Computed values

| formula | symmetry | case | functional | remark | result | measured |
|---|---|---|---|---|---|---|
| PbTiO3 | Pm-3m | on the lattice of PbHfO3 | PBE+U | - | theoretical minimum vertical band gap 2.066 eV | - |
| GaSc₃Y₃N₇ | R3m | - | PET-OMat-S (machine-learned potential) | - | bulk modulus K 172 GPa | - |
| Hf₂CdSrO₆ | Fm3̄m | - | DFT (PBEsol) | without LO-TO splitting | ω_max(Γ) 895 cm-1 | - |
| chalcopyrite GaCuSe₂ | - | - | HSE06 hybrid DFT | - | theoretical energy band gap 1.15 eV | band gap = 1.68 eV (chalcopyrite, 300 K) |
| InGaP2 | Cm | - | DFT (PBEsol) | - | electron effective mass 0.08 m_0 | InGaP2 (alloy, F-43m): electron mass = 0.092 m_e (film, optically detected cyclotron resonance) |
| Ni₅Pt₃PdFe₃ | Pmmm | - | DFT-LDA | - | magnetic moment 1.12 μB/atom | - |
| V₃Ti₃GeSi₂ | P6̄2m | - | DFT (PBEsol) | - | mass per unit volume 5.469 g/cm^3; mean nearest-neighbour distance 2.510 Å; lattice parameter a 6.664 Å; c-axis length 3.357 Å; mean distance d_avg of the 12 nearest atoms from the V site 2.760 Å | - |
| rock-salt PbTe | - | +0.5% uniaxial strain parallel to [001] | DFT (PBE) | - | lowest optical-branch frequency at the BZ center (negative for an imaginary mode) 15.41 cm-1 | - |
| NbLiSe₃ | R3̄c | under an applied pressure of 1 GPa | vdW-DF-cx | - | cell volume per atom 22.0 Å³ per atom | - |
| GaInSeTe | Cm | (100)-plane biaxial strain: -1.5% | PBE+D3(BJ) | - | strain energy per atom 3.593 meV atom⁻¹; average in-plane stress (σxx + σyy)/2 (tensile > 0) -1.243 GPa | - |
| AuTe2I | Pmma | -2.4% uniaxial strain along [010], other dimensions held | DFT (PBEsol) | - | theoretical energy band gap 0.00 eV | - |
| Sn₂NiAu₂Pd₃ | Pmm2 | - | DFT (PBEsol) | - | theoretical energy band gap 0.00 eV | - |
| Li2Ga2Se3S | Cm | +2% biaxial strain in the (001) plane | DFT (PBEsol) | - | cell volume per atom 22.4 Å³ per atom | - |
| AlIn₃P₄ | R3m | (0001)-plane biaxial strain: -2% | PBE+D4 | - | theoretical energy band gap 1.07 eV | AlIn3P4 (alloy, P63mc): band gap = 2.05 eV (nanostructure, 300 K, cathodoluminescence) |
| spinel Y2CdS4 | Fd-3m | - | PBE0 | - | theoretical energy band gap 2.84 eV | - |
| willemite-II Si₃N₄ | - | under an applied pressure of 16 GPa | GFN1-xTB (tight binding) | without LO-TO splitting | ω_max(Γ) 839 cm-1 | Si3N4 (P63/m) at ambient pressure: highest zone-centre phonon = 1047 cm⁻¹ (Raman) |